Computed values

PBE gives ordered Sc0.5Al0.5N (R-3m) (+2% biaxial strain in (11-20), no Poisson relaxation) (remark: without LO-TO splitting) a highest phonon wavenumber at q = 0 (without LO–TO splitting) of 636 1/cm.
PET-MAD-S 1.6 (machine-learned potential) gives B1 lanthanum arsenide (remark: without LO-TO splitting) a highest phonon wavenumber at q = 0 (without LO–TO splitting) of 135 1/cm.
LDA predicts that h-scandium nitride (P63/mmc) (remark: without LO-TO splitting) has a highest phonon wavenumber at q = 0 (without LO–TO splitting) of 519 1/cm. When ScN (Fm-3m) is measured, the highest zone-centre phonon is 340.7 cm⁻¹ (film, spectroscopic ellipsometry).
LDA gives a sheet of BiTeI (-0.75% biaxial strain in its plane) (remark: without LO-TO splitting) a highest phonon wavenumber at q = 0 (without LO–TO splitting) of 166 1/cm.
PBEsol predicts that ordered Sn0.25Ge0.25Si0.5O2 (Pmmm) (remark: without LO-TO splitting) has a highest phonon wavenumber at q = 0 (without LO–TO splitting) of 913 1/cm.
r2SCAN gives 2H-Si0.5Ge0.5 ((0001) plane strained biaxially by +1.2%) (remark: without LO-TO splitting) a highest phonon wavenumber at q = 0 (without LO–TO splitting) of 410 1/cm. In the lab, Si0.5Ge0.5 (diamond-type random alloy, Fd-3m) shows a highest zone-centre phonon of 490 cm⁻¹ (film, 300 K, Raman scattering).
PET-OMAD-S (machine-learned potential) predicts that Au8S (F-43m) (remark: without LO-TO splitting) has a highest phonon wavenumber at q = 0 (without LO–TO splitting) of 447 1/cm.
PBE predicts that hexagonal Na3Sb (P63/mmc) (remark: without LO-TO splitting) has a highest phonon wavenumber at q = 0 (without LO–TO splitting) of 207 1/cm.
PET-MAD-S 1.6 (machine-learned potential) predicts that ordered Ga0.5Al0.5N (R3m) ((0001) plane strained biaxially by +2%) (remark: without LO-TO splitting) has a highest phonon wavenumber at q = 0 (without LO–TO splitting) of 712 1/cm.
PET-MAD-S 1.6 (machine-learned potential) gives Ta6RhPt (P4/mmm) (remark: without LO-TO splitting) a highest phonon wavenumber at q = 0 (without LO–TO splitting) of 193 1/cm.
SevenNet-0 (machine-learned potential) predicts that Pb2SbVO6 (Pmm2) (remark: without LO-TO splitting) has a highest phonon wavenumber at q = 0 (without LO–TO splitting) of 582 1/cm.
MACE-MPA-0 (machine-learned potential) predicts that Sc2GeHfO7 (Cm) (remark: without LO-TO splitting) has a highest phonon wavenumber at q = 0 (without LO–TO splitting) of 888 1/cm.